| compound | space group | case | experiment | theory | remark | result |
|---|---|---|---|---|---|---|
| SrRuFeO6 | P-31c | -3% biaxial strain parallel to (0001) | - | CHGNet 0.3.0 (machine-learned potential) | - | energy relative to the unstrained cell 8.866 meV/atom; mean in-plane stress, positive in tension -3.772 GPa |
| TaNb6Co6 | R-3m | - | - | SevenNet-l3i5 (machine-learned potential) | - | volume 14.5 Å³ per atom |
| WMo4Ge3 | I4/mcm | - | - | BEEF-vdW | doubtful: it includes the strain energy of another functional's geometry | formation energy -0.04 eV per atom |
| magnesium boron nitride | P4/mmm | - | Mg3BN3 (hexagonal, Mg3BN3(I), low-pressure phase, P63/mmc): density 2.4 g/cm³ (calculated from lattice parameters) | HSE06 hybrid DFT | - | lattice constant a 3.076 Å; lattice constant c 7.859 Å; density 2.808 g/cm³; mean distance to the nearest neighbour 1.747 Å; shortest distance from N to its first shell of neighbours 1.338 Å; longest distance from N to its first shell of neighbours 2.175 Å |
| MgGa2Te4 | Ama2 | - | - | r2SCAN meta-GGA | - | density 4.890 g/cm³; mean distance to the nearest neighbour 2.639 Å; lattice constant a 8.700 Å; lattice constant b 8.727 Å; lattice constant c 12.06 Å |
| tetradymite-type Bi2SeTe2 | R-3m | - | - | optB88-vdW | - | volume 34.6 Å³ per atom |
| RbDyO2 | R-3m | - | volume 16.96 Å³/atom (diffraction) | SevenNet-0 (machine-learned potential) | - | volume 17.5 Å³ per atom |
| ordered IrAl0.5Ga0.5 | Fm-3m | - | - | TM | - | formation energy -0.69 eV per atom |